Al₄CuIr₃ (No. 47) / vdW-DF-cx (remark: doubtful: it includes the strain energy of another functional's geometry) / formation energy per atom -0.75 eV atom⁻¹
GaNbZrC (No. 156), P3m1 chemical order, 33% hetero-pairs / PET-OMat-S (machine-learned potential) / modulus of rigidity (Hill average) 90.07 GPa / Young's modulus (Voigt–Reuss–Hill average) 223.9 GPa / maximum phonon frequency at Γ (simulation cell) 611.8 cm^-1 / energy measured from that of the P6̄m2 ordering with an unlike-pair fraction of 33% -5.578 meV/atom / Hill-averaged Poisson ratio 0.243 / polycrystalline P-wave velocity 6.164 km/s
CoIr₂MgC (No. 123) / hybrid DFT (HSE06) / V/N 12.8 Å^3/atom
CuAg5 (Cmmm), +1.5% biaxial strain in the (001) plane / DFT (PBEsol) / E(ε) − E(0) 1.540 meV/atom / average in-plane stress (σxx + σyy)/2 (tensile > 0) 0.851 GPa
RhLuH₆ (No. 166) / DD-RSH-CAM / computed Eg^dir 3.015 eV
SnHfPb₂O₆ (No. 123) / DFT (PBEsol) / formation energy per atom -2.05 eV atom⁻¹
Ca₃Al₃Ge₂NbO₁₄ (No. 150), constrained to the Ca₃Al₃Si₂NbO₁₄ lattice / DFT (r2SCAN) (remark: doubtful) / directionally averaged hole effective mass (harmonic mean) 2.568 mₑ
Mg2Cd2ZnSe5 (Imm2) / DFT (PBEsol) / computed Eg^dir 1.288 eV
thortveitite-type V₂Zn₂O₇, -4.5% equibiaxial strain in (001) / PET-OMat-S (machine-learned potential) / V/N 12.4 Å^3/atom [experimental value: unstrained V2Zn2O7 (C2/m): volume = 12.71 Å³/atom (diffraction)]
Fe₃Ta₂Hf (No. 123) / mBEEF / formation energy per atom -0.22 eV atom⁻¹
NiCo₂SrF₈ (No. 10) / DFT (PBEsol) (remark: not the ground state) / a 4.829 Å / b lattice parameter 6.574 Å / c 4.877 Å / density 4.465 g/cm3 / mean nearest-neighbor separation 2.043 Å / cell angle beta (conventional cell) 91.81 deg
SiO₂ (No. 182), [112̄0] axis strained uniaxially by -0.8% / DFT-LDA / conduction-band effective mass 0.58 mₑ [experimental value: SiO2 (amorphous): electron mass = 0.5 m_e (film, tunnelling effective mass, thermally grown thin oxide, Fowler-Nordheim tunnelling)]
Al₂Ga₂NAs₃ (No. 115), +1.5% equibiaxial strain in (001) / N12-SX / computed E_gap 1.41 eV
Zn₄CdS₃Te₂ (No. 44) / DFT (PBEsol) / conduction-band effective mass 0.11 mₑ
HgMgGe₂P₄ (No. 82), [001] axis strained uniaxially by +1.2% / DFT (PBEsol) / V/N 22.1 Å^3/atom
LiCaH3 (Pm-3m) / PBEsol+D3(BJ) / incompressibility 56 GPa